First-principles data

- boron arsenide [P-6m2]: LDA theoretical smallest direct gap 0.613 eV [measured: BAs (zinc blende, F-43m): smallest direct gap = 4.12 eV (300 K, spectroscopic ellipsometry)]
- SnGe [F-43m], (110) surface, 11.0 Å film, hydrogen-capped: PW91 theoretical smallest direct gap 0.267 eV
- Ga3NO3 [P6_3/m], (0001) surface plane, 6.2 Å thick film: HSE06@PBE theoretical smallest direct gap 3.011 eV
- BaSnF4 [P4/nmm], sheet, 1 layer: PBE+D3 theoretical smallest direct gap 4.603 eV
- cristobalite silica [P4_12_12], (0 0 1) surface plane, 5.2 Å thick film: HSE06@PBE theoretical smallest direct gap 5.264 eV [measured: bulk SiO2 (P42/mnm): optical gap = 8.75 eV (single crystal, 290 K, optical absorption threshold)]
- HfTiO4 [I-4m2]: PBEsol theoretical smallest direct gap 2.514 eV
- Zn2Na2S3 [P2_1/c], (0 1 0) surface plane, 7.1 Å thick film: HSE06@PBE theoretical smallest direct gap 3.494 eV [measured: bulk Zn2Na2S3 (C2/c): band gap = 3.6 eV (powder, diffuse reflectance)]
- Al3PAs2 [I-4m2]: HSE06@PBE theoretical smallest direct gap 2.506 eV
- TiAg2BaSe4 [I222]: LDA (remark: doubtful: the gap is so narrow that the bands may be crossed or inverted) theoretical smallest direct gap 0.026 eV
- orthorhombic zinc silicon nitride [Pna2_1], (0 1 0) surface plane, 12.6 Å thick film: PBE+D3(BJ) theoretical smallest direct gap 2.812 eV
- phenacite-type germanium nitride, (0001) surface plane, 7.7 Å thick film: PBE0@PBE theoretical smallest direct gap 2.799 eV
- SiGe [P6_3/mmc], (0001) surface plane, 12.8 Å slab, dangling bonds saturated with H: HSE06@PBE theoretical smallest direct gap 1.592 eV
- NbTaSc2O8 [Immm]: PBEsol theoretical smallest direct gap 2.300 eV
- In2BrI [Amm2]: PBEsol theoretical smallest direct gap 0.862 eV
- wurtzite AlN [P63mc], (10-10) surface, 8.1 Å film: PBE+D3(BJ) theoretical smallest direct gap 2.592 eV [measured: bulk AlN (P63mc): band gap = 6.02 eV]
- chalcopyrite SnMgAs2: HSE06 theoretical smallest direct gap 1.077 eV
- ZnCa2N2 [I4/mmm], (1 1 0) surface plane, 10.0 Å thick film: PBE+D3(BJ) theoretical smallest direct gap 1.139 eV [measured: bulk ZnCa2N2 (crystalline ZnCa2N2, I4/mmm): smallest direct gap = 1.9 eV (powder)]
- WMoTe4 [Cm], sheet, 1 layer: r2SCAN+D3(BJ) theoretical smallest direct gap 1.164 eV
- SnPbO2 [P2_1/m], two-dimensional structure, 2-layer-thick film: PBE theoretical smallest direct gap 1.949 eV
- GeBiSbSe4 [R3m]: LDA (VWN) theoretical smallest direct gap 0.391 eV
- InAlS3 [Cm], sheet, 1 layer: r2SCAN+D3(BJ) theoretical smallest direct gap 2.387 eV
- tungsten sulfoselenide [P-3m1], two-dimensional structure, 1-layer-thick film: optB88-vdW theoretical smallest direct gap 1.848 eV [measured: WSeS (alloy, P63/mmc): optical gap = 1.77 eV (1 layer, micro-photoluminescence peak)]
- cotunnite-type calcium hydride [Pnma]: PBE theoretical smallest direct gap 3.715 eV
- InGa3AlP5 [R3m]: PBEsol theoretical smallest direct gap 1.175 eV